{"formula": "zincblende InP", "sg": "F-43m", "case": "-0.75% equibiaxial strain in (110)", "xc": "HSE06", "calculated min. direct gap [eV]": 1.417, "observed": "unstrained InP (cubic (-43m), F-43m): band gap 1.35 eV"}
{"formula": "BaTa2As2O11", "sg": "R-3m", "case": "+1.2% equibiaxial strain in (11-20)", "xc": "LDA", "calculated min. direct gap [eV]": 2.558}
{"formula": "MgTe", "sg": "R-3m", "case": "-1% uniaxial strain parallel to [11-20]", "xc": "rVV10", "calculated min. direct gap [eV]": 1.796, "observed": "unstrained MgTe (F-43m): band gap 3.67 eV (2 K)"}
{"formula": "AgAlSe2", "sg": "P3m1", "case": "+0.75% uniaxial strain along [1-100]", "xc": "evGW0@r2SCAN", "calculated min. direct gap [eV]": 2.212, "observed": "unstrained AgAlSe2 (chalcopyrite, I-42d): band gap 2.55 eV"}
{"formula": "BaPb3S4", "sg": "Cmmm", "case": "+0.8% uniaxial strain parallel to [010]", "xc": "DSH", "calculated min. direct gap [eV]": 1.480}
{"formula": "hexagonal CdS", "case": "under uniaxial strain of -2.25% in the [1-100] direction, other dimensions fixed", "xc": "HSE06", "calculated min. direct gap [eV]": 2.182, "energy difference ΔE with respect to the unstrained lattice [meV/atom]": 3.545, "uniaxial stress σ (positive in tension) [GPa]": -1.960, "observed": "unstrained CdS (P63mc): band gap 2.58 eV (at 1.3 K)"}
{"formula": "pyrite-type SiO2", "sg": "Pa-3", "xc": "r2SCAN", "calculated min. direct gap [eV]": 5.374, "observed": "SiO2 (P42/mnm): optical gap 8.75 eV (single crystal, 290 K, optical absorption threshold)"}
{"formula": "Ge3HfO8", "sg": "P2/m", "xc": "HSE06", "calculated min. direct gap [eV]": 3.449}
{"formula": "PbBr3", "sg": "C2/m", "xc": "GW (G₀W₀@HSE06)", "calculated min. direct gap [eV]": 3.895}
{"formula": "Cd2ZnS2Se", "sg": "Imm2", "xc": "HSE06", "calculated min. direct gap [eV]": 2.161}
{"formula": "β-Mg2Si", "case": "+1% equibiaxial strain in (111)", "xc": "LAK", "calculated min. direct gap [eV]": 2.693, "observed": "unstrained Mg2Si (Fm-3m): smallest direct gap 2.17 eV"}
{"formula": "B4N3P", "sg": "Cm", "xc": "GLLB-SC", "calculated min. direct gap [eV]": 1.527}